Simulation summary

Crystal; Symmetry; Case; Functional; Remark; Result; lab value
MgSbF5; P2_1/c, No. 14; -; r²SCAN; -; atomic volume 14 Å³ per atom; -
Tl2ZrTe3; P2_1/m, No. 11; (001)-oriented surface; r2SCAN+rVV10; -; E_vac − E_VBM 4.0 eV; -
KGdSiS4; P2_1/m, No. 11; -; r²SCAN; the magnetic order is undecided; magnetic moment per atom 0.0 μB/atom; -
ordered Hg0.5Zn0.5B2C8N8; P-3m1, No. 164; -; HSE06+D3; -; E_form 0.3 eV/atom; -
Cu3Ga3Te4Se2; C2, No. 5; -; the study of doping limits (r2SCAN, against HSE06's band edges); -; "n-type pinning energy below the CBM 0.56 eV; p-type doping limit relative to the valence band maximum -0.27 eV"; -
Sb3AsTe3; R-3m, No. 166; -; r2SCAN+rVV10; -; "mass density 6.39 g/cm3; decomposition energy ΔEd (compound minus competing phases) 22 meV per atom; atomisation energy per atom 2.78 eV/atom; Fermi-level density of states 0.04 per eV per atom"; -
BaGeSi3O9; P-6c2; (11-20) surface, against: GaN; HSE06, as a correction to r2SCAN+rVV10; -; "ionization potential from the HSE06 hybrid functional 9.34 eV; electron affinity χ calculated with HSE06 3.29 eV"; -
U2Pt2Cd; P4/mbm, No. 127; -; r²SCAN; -; "G-modulus 37 GPa; E-modulus 101 GPa"; -
Ca2Mn3O8; C2/m; -; r2SCAN, by a search for non-collinear orders; -; net magnetic moment (non-collinear calculation) 0.00 μB per formula unit; -
Ca2LaAg3; Cmmm, No. 65; (010)-oriented surface; r²SCAN; -; r2SCAN molecular adsorption energy of NH3 -0.77 eV; -
TbAl; Cmcm; no spin; r²SCAN; -; E_form -0.4 eV/atom; -
K3Bi2I6Br3; P21/c; (010) surface; r2SCAN+rVV10; -; surface formation energy 0.2 J/m2; -
Hg2GeSe4; I-4; -; HSE; -; calculated energy gap 1.2 eV; band gap 1.17 eV (powder, UV-vis diffuse reflectance)
MnRh4; I4/m; (231) surface; r²SCAN; -; surface formation energy 2.3 J/m2; -
Th2ScGa2; P4/mbm; (001) surface; r²SCAN; -; surface formation energy 1.5 J/m2; -
TaOI2; C2/m, No. 12; (100)-oriented surface; r2SCAN+rVV10; -; "electron affinity (semilocal DFT) 4.12 eV; semi-local DFT ionization potential (IP) 5.22 eV"; -
LuAu3; Pmmn; -; RPBE; −0.05 eV on another face; adsorption energy of atomic oxygen at the GGA-RPBE level 0.24 eV; -
SrYScTe4; P2/m, No. 10; -; r²SCAN; -; calculated energy gap 0.7 eV; -
Cd2V2O7; P-1, No. 2; -; HSE; -; "calculated minimum direct band gap 4.16 eV; bandgap calculated with spin–orbit coupling (SOC) 4.16 eV"; -
PbCu2O2; C2/c, No. 15; -; HSE; -; calculated energy gap 1.8 eV; band gap 1.7 eV (powder, optical measurement)
Ba3Pt4Bi4; Immm, No. 71; (015)-oriented surface; r²SCAN; -; work function 3.5 eV; -
CuAsTe; Pnma, No. 62; (100)-oriented surface; r²SCAN; -; work function 4.4 eV; -
ScNiZn; Pnma, No. 62; -; r²SCAN; -; bulk modulus K 113 GPa; -
PbAl2O4; Ama2, No. 40; -; HSE; -; calculated minimum direct band gap 5.27 eV; -